Simulation summary

Formula, Symmetry, Case, Functional, Result, measured
SrBi₂Te₄, "R3̄m, rhombohedral", -, hybrid DFT (HSE06), theoretical band gap 1.27 eV, -
Ta2NbAu2, I4/mmm, (001) surface, DFT (r2SCAN), surface energy 1.73 J/m², -
MgC₂O₄, "P2₁/c, monoclinic", -, DFT (r2SCAN), formation energy -1.78 eV per atom, MgC2O4 (phase not stated): formation enthalpy -1269 kJ/mol (298 K)
ErPtGe, Pnma, -, linear response in r2SCAN, electron-phonon coupling λ 0.50, -
SrLuCuSe3, Cmcm, (130) surface, DFT (r2SCAN), surface energy 0.50 J/m², -
ScZr₂Bi, "Cmcm, orthorhombic", -, DFT (r2SCAN), formation energy -0.46 eV per atom, -
Ca2Al2O5, Ima2, temperature: 300, hybrid DFT (HSE06), lattice thermal conductivity along c at 300 K by the Boltzmann equation in HSE06 5.62 W/(m K), -
TlBiP2Se6, P21/c, -, hybrid DFT (HSE06), theoretical least direct gap 1.87 eV, "band gap 1.27 eV (powder, 295 K, diffuse reflectance)"
calcite-type VBO3, R-3c, temperature: 300, "Boltzmann equation in PET-OMat, on a structure that the potential relaxed and DFT didn't", "mean width of the phonons, as a share of their frequency, at 300 K by the Boltzmann equation in a learned potential 0.64 %; share of the lattice thermal conductivity that is tunnelling between modes at 300 K by the Boltzmann equation in a learned potential 1.63 %; share of the heat-carrying phonons' scattering that is by four-phonon collisions at 300 K by the Boltzmann equation in a learned potential 4.5 %; free path beyond which half of the heat is carried at 300 K by the Boltzmann equation in a learned potential 39.6 nm", -
HfSe₅, "Cmcm, orthorhombic", -, vdW-DF3-opt2, net magnetic moment 0.00 μB per atom, -
Zn₂In₂S₅, "P6₃mc, hexagonal", -, DD-r2SCANH with spin-orbit coupling, theoretical band gap 1.06 eV, "optical gap 2.65 eV (hexagonal, 77 K, from fundamental absorption edge)"
Pb₃SnTe₄, "Pm3̄m, cubic", -, r2SCAN+rVV10, bulk modulus 45 GPa, -
TaPd5, Cmmm, (010) surface, DFT (r2SCAN), work function 4.40 eV, -
stannite Cu2CdSiTe4, I-42m, "temperature: 300, mass of: Cd, mass: 65.4", "Boltzmann equation in r2SCAN, with Cd's mass set to 65.4", "share of the lattice thermal conductivity that is tunnelling between modes at 300 K by the Boltzmann equation in r2SCAN, with one element's mass changed 1.81 %; share of the heat-carrying phonons' scattering that is by four-phonon collisions at 300 K by the Boltzmann equation in r2SCAN, with one element's mass changed 16.7 %; free path beyond which half of the heat is carried at 300 K by the Boltzmann equation in r2SCAN, with one element's mass changed 104.1 nm; lattice thermal conductivity along a at 300 K by the Boltzmann equation in r2SCAN, with one element's mass changed 6.03 W/(m K); lattice thermal conductivity along b at 300 K by the Boltzmann equation in r2SCAN, with one element's mass changed 6.03 W/(m K); lattice thermal conductivity along c at 300 K by the Boltzmann equation in r2SCAN, with one element's mass changed 4.51 W/(m K)", -
Cu₃MgFe₂O₈, "C2/m, monoclinic", -, r2SCAN+U, shear modulus 70 GPa; Young's modulus 185 GPa, -
CaAg₆Ge₂, "P4/mmm, tetragonal", (112) facet, r2SCAN+rVV10, surface energy 1.02 J/m², -
Ta₅W₂, "I4/mmm, tetragonal", (105) facet, DFT (r2SCAN), work function 4.47 eV, -
Mg₂PdIn, "F4̄3m, cubic", "(100) facet, alternative termination", DFT (r2SCAN), surface energy 0.98 J/m², -
SrAl₂As₂O₇, "R32, rhombohedral", -, "HSE06, of the electrons alone, at long wavelengths", birefringence 0.093; refractive index 1.683, -
NaAl6Sb7Te8Cl24, P1, -, r2SCAN+rVV10, shear modulus 6 GPa; Young's modulus 17 GPa, -
Ca₃MoO₆, "R3̄, rhombohedral", (011̄2) facet, DFT (r2SCAN), surface energy 1.05 J/m², -
Hf₂Zr₂C₃, "C2/m, monoclinic", (311̄) facet, DFT (r2SCAN), work function 3.43 eV, -
CaZnSi₃O₈, "P1̄, triclinic", -, DFT (r2SCAN), bulk modulus 84 GPa, -
PrZnSbO, "P4/nmm, tetragonal", -, Boltzmann equation in r2SCAN+rVV10, "share of the lattice thermal conductivity that is tunnelling between modes at 300 K by the Boltzmann equation in r2SCAN 3.20 %; ratio of the best direction's lattice thermal conductivity to the worst's at 300 K by the Boltzmann equation in r2SCAN 2.21; lattice thermal conductivity in its worst direction at 300 K by the Boltzmann equation in r2SCAN 2.14 W/(m K); mean width of the phonons, as a share of their frequency, at 300 K by the Boltzmann equation in r2SCAN 2.19 %; mean lattice thermal conductivity in r2SCAN with dispersion forces at 300 K 3.87 W/(m K)", -
S₄N₂, "P4₂nm, tetragonal", -, "HSE06 with spin-orbit coupling where it matters, averaged at 300 K", mean hole mass in HSE06 11.90 mₑ, -
KCu₂VSe₄, "Ama2, orthorhombic", -, r2SCAN+rVV10, net magnetic moment 0.00 μB per atom, -
LiBC, "P6₃/mmc, hexagonal", -, "a photodiode's simulation (drift-diffusion, with HSE06's gap and carriers and r2SCAN+rVV10's spectrum)", bandwidth-efficiency product 0.00 GHz; quantum efficiency at 850 nm 0.00 %, -
inverse perovskite Sr₃GeO, "Pnma, orthorhombic", -, HSEsol, net magnetic moment 0.00 μB per atom, -
MnGa₂, "P4/mmm, tetragonal", -, DFT (r2SCAN), density 6.71 g/cm³; energy above competing phases 25 meV/atom; cohesive energy 3.13 eV/atom; states at Fermi level 0.38 per eV per atom, -
zinc-blende AlAs, F-43m, -, DFT (r2SCAN), electron-phonon coupling λ with 0.05 holes per atom in r2SCAN 0.295; logarithmic mean energy of the phonons that couple with 0.05 holes per atom in r2SCAN 20.6 meV; superconducting temperature by anisotropic theory with 0.05 holes per atom in r2SCAN 0.0 K; superconducting temperature with 0.05 holes per atom in r2SCAN 0.0 K, -
Cu₃TaTe₂Se₂, "Cmm2, orthorhombic", -, hybrid DFT (HSE06), theoretical band gap 1.96 eV, -
Hf₅Al₃N, "P6₃/mcm, hexagonal", (101̄2) facet, DFT (r2SCAN), surface energy 2.10 J/m², -